[DFT (LDA)] GaSe (P-6m2): computed smallest direct gap = 0.577 eV; vs experiment: smallest direct gap = 2.02 eV (2H epsilon layered hexagonal, 300 K, optical absorption)
[DFT-PBEsol] ST12 Ge, (001) surface plane, 8.8 Å film, hydrogen-capped: distance between the film's outermost nuclei other than H = 7.245 Å, shortest distance between two atoms other than H = 2.421 Å